First-principles data

PBEsol gives a (010)-oriented CsNa2H3 surface (space group Immm, no. 71) (9.5 Å thick film) a CBM depth below vacuum of 0.8 eV. PET-MAD-S 1.6 (machine-learned potential) gives Sc2ZrAl6 (space group P6/mmm) a frequency of the lowest Γ-point optical mode (negative values denote imaginary frequencies) of 112.0 1/cm. MS-PBEl predicts that a (100)-oriented ordered Zr0.5Ti0.5Sb surface (space group P21, no. 4) (11.0 Å thick film) (remark: doubtful: it includes the strain energy of another functional's geometry) has an E_surf of 1.2 J m-2. WC gives a neutral Pd vacancy in Pd6AuIn8 (space group R-3) (30-atom cell) a N(E) within ~0.4 eV of EF of 0.382 states/eV per atom. HISS predicts that a (001) slab of CaO2 (~14 Å thick, outermost Ca replaced by Mg) has a calculated Eg (direct) of 5.211 eV. In the lab, Mn3Sn (P63/mmc) shows an ordered moment of 3 μB (for Mn, by neutron diffraction). PBEsol gives Mn3Sn (space group P63/mmc, no. 194) a N(E) within ~0.2 eV of EF of 1.067 states/eV per atom, a spin polarisation in the vicinity of the Fermi level of 27.39 % and a largest local spin magnetic moment μ_spin of 1.604 μ_B. LDA gives a neutral Cu vacancy (next to 2 Al, 4 Cu and 5 Pt) in Pt4Cu3Al3 (space group P1) (30-atom cell) a N(E) within ~0.4 eV of EF of 0.397 states/eV per atom. PBEsol gives the (100) surface of SrMgPdSi2 (space group I-4m2) (8.5 Å film) a work function φ of 3.6 eV. PBEsol+DMFT gives a Cu-for-vanadium substitution in wolframite-type InVO4 (space group P2/c, no. 13) (1/4 substitution) a maximum PM-phase persistent d-shell moment of 0.000 μ_B and a largest instantaneous d-shell moment m_inst of 1.454 μ_B. WC gives a Zr-for-La substitution in LaY2AlC (space group P2/m, no. 10) (1/6 substitution) a N(E) within ~0.4 eV of EF of 0.537 states/eV per atom. r2SCAN gives a Sn-for-Ge substitution in orthorhombic Cu2GeSe3 (space group Imm2, no. 44) (1/5 substitution) a N(E) within ~0.4 eV of EF of 0.161 states/eV per atom. r2SCAN gives a (11-20)-oriented Ti2Cr2C3N surface (space group R-3m, no. 166) (5.9 Å thick film) a work function φ of 4.0 eV.